Simulation summary

crystal; space group; system; method; remark; result; experimental value
Ba3ZrHf2O9; P4/mmm; +0.5% biaxial strain in the (001) plane; PBEsol; -; "lattice constant a 4.179 Å; lattice constant c 12.45 Å; density 7.672 g/cm³; mean distance to the nearest neighbour 2.251 Å; shortest distance from O to its first shell of neighbours 2.064 Å; longest distance from O to its first shell of neighbours 2.093 Å"; -
As2 Cu1 Ga1 Rb1; P-4m2; -; LDA; -; energy of formation -0.19 eV per atom; -
ordered Zr0.5Ti0.5SSe; -; atomically thin sheet, +1% in-plane uniaxial strain perpendicular to the shortest lattice vector; PBEsol; -; theoretical band gap 0.00 eV; -
Ga2 Se2 Te1; -; atomically thin sheet, keeping the Sb2Se2Te lattice; LDA; doubtful; density of states within about 0.2 eV of the Fermi level 0.557 states/eV per atom; -
C8 Hf3 Si5; P-4; -; PET-OMAD-S (machine-learned potential); -; bulk modulus 183 GPa; -
La1 Rh6 Sn4 Y1; P6/mmm; -; PBE; -; "density 9.041 g/cm³; mean distance to the nearest neighbour 2.774 Å; lattice constant a 5.834 Å; lattice constant c 8.227 Å; mean distance from the Rh site to its 8 nearest neighbours 2.788 Å"; -
Ge1 Nb1 Si1 Zr1; Pmm2; -; LDA; -; "density 7.078 g/cm³; mean distance to the nearest neighbour 2.630 Å; lattice constant a 3.717 Å; lattice constant b 7.469 Å; lattice constant c 4.815 Å; mean distance from the Nb site to its 10 nearest neighbours 2.821 Å"; -
ScMg2Se3F; P-6m2; -; PBEsol; -; "lattice constant a 3.788 Å; lattice constant c 10.19 Å; density 4.583 g/cm³; mean distance to the nearest neighbour 2.551 Å; shortest distance from Sc to its first shell of neighbours 2.187 Å; longest distance from Sc to its first shell of neighbours 2.187 Å"; -
Sn1 Y1 Zn1; Imma; keeping the YZnPb lattice; revPBE; -; theoretical band gap 0.00 eV; -
Sb2 Se3; Pnma; +2.25% (100) biaxial strain, out-of-plane dimension fixed; HSE06@PBE; -; theoretical band gap 1.28 eV; unstrained Sb2 Se3 (orthorhombic, Pnma): band gap 1.2 eV
Co1 Se1; P63/mmc; -3.6% uniaxial strain parallel to [0001]; PBEsol; doubtful; mean Fermi velocity 3.423 10⁵ m/s; -
Bi1 Sb1 Se1 Te2; Cm; -; PET-OMAD-S+D3(BJ) (machine-learned potential); -; volume 28.9 Å³ per atom; -
Cr1 Hf3 N4; C2/m; -; optB86b-vdW; -; net moment 0.10 μB per atom; -
TiSiO4; F-43m; -; HSE03; -; theoretical band gap 5.52 eV; -
zinc-blende AlP; F-43m; +1.6% uniaxial strain along [110]; PBEsol; -; "energy relative to the unstrained cell 1.943 meV/atom; uniaxial stress, positive in tension 1.904 GPa"; -
ordered W0.5Mo0.5Te2; -; atomically thin sheet, both in-plane lattice constants changed by -1.2%; Stillinger-Weber (force field); -; "energy relative to the unstrained cell 3.571 meV/atom; mean in-plane stress, positive in tension -1.324 N/m"; -
Hf4 N5 Nb1; I4/mmm; -; PET-MAD-S 1.6 (machine-learned potential); -; "shear modulus (Hill average) 106.0 GPa; Young's modulus (Hill average) 275.8 GPa; elastic constant C11 396.4 GPa; elastic constant C12 213.9 GPa; elastic constant C13 97.72 GPa; elastic constant C33 473.5 GPa"; -
C2 Ge1 Hg1 Zr4; P-6m2; -; PBEsol; -; energy of formation -0.81 eV per atom; -
ordered Sn0.375Si0.125Ge0.5; P-43m; +2.4% (001) biaxial strain, out-of-plane dimension fixed; MACE-MPA-0 (machine-learned potential); -; "energy relative to the unstrained cell 9.427 meV/atom; mean in-plane stress, positive in tension 2.157 GPa"; -
Cu1 Ti1; P4/nmm; -4.5% (001) biaxial strain, out-of-plane dimension fixed; LDA; -; lowest optical phonon at the zone centre (negative if imaginary) 222.0 cm⁻¹; -
Ir1 Ni1 W2; Pmmm; -; PBE; -; "density of states within about 0.2 eV of the Fermi level 0.690 states/eV per atom; mean Fermi velocity 4.012 10⁵ m/s; shear modulus (Hill average) 133.3 GPa; Young's modulus (Hill average) 348.1 GPa; Drude plasma energy (mean over directions) 5.409 eV; resistivity times mean free path, ρλ (mean over directions) 9.470 10⁻¹⁶ Ω m²"; -
ordered Fe3Ge0.5Si0.5; P4/mmm; (001) biaxial strain, ε = -1%; PBE; -; "lattice constant a 3.581 Å; lattice constant c 7.321 Å; density 7.707 g/cm³; mean distance to the nearest neighbour 2.532 Å; shortest distance from Fe to its first shell of neighbours 2.532 Å; longest distance from Fe to its first shell of neighbours 2.585 Å"; -
W4S3Se2Te3; Pm; +3% biaxial strain in the (001) plane, other dimensions held; rev-vdW-DF2; -; theoretical band gap 0.00 eV; -
HgBiO2; P4mm; -; rVV10; doubtful: it relaxed to a cell whose proportions differ from the given one's by over 8%; volume 18.7 Å³ per atom; -
Bi1 Li1 Mg14 O16; P4/mmm; -; PBEsol; -; theoretical smallest direct gap 2.393 eV; -
Ag1 Ru1 Ti1 W1; P4mm; keeping the TiWRuCu lattice; PBE; -; "density of states within about 0.2 eV of the Fermi level 0.597 states/eV per atom; mean Fermi velocity 3.220 10⁵ m/s; Drude plasma energy (mean over directions) 3.619 eV; Drude plasma energy (in the basal plane) 4.041 eV; Drude plasma energy (along c) 2.574 eV; resistivity times mean free path, ρλ (mean over directions) 14.90 10⁻¹⁶ Ω m²"; -
Cd2SeTe; P3m1; -2% uniaxial strain along [1-100]; AM05; -; "energy relative to the unstrained cell 1.640 meV/atom; uniaxial stress, positive in tension -0.816 GPa"; -
Au3 Cu1 Sn4; P-3m1; (0001) biaxial strain, ε = +1%; AM05; -; volume 22.0 Å³ per atom; -
Ba10InAl10Bi; Pmm2; -; PBEsol; -; energy of formation -0.38 eV per atom; -
rock salt NaF; -; -; PBEsol+D3(BJ); -; volume 11.9 Å³ per atom; volume 12.44 Å³/atom (303 K, diffraction)
Al2 Ge1 Ni9; P4/mmm; (100) biaxial strain, ε = +2.25%; PBEsol; -; volume 11.1 Å³ per atom; -
trigonal Te; P3221; (0001) biaxial strain, ε = -1.6%; rev-vdW-DF2; -; lowest optical phonon at the zone centre (negative if imaginary) 79.33 cm⁻¹; -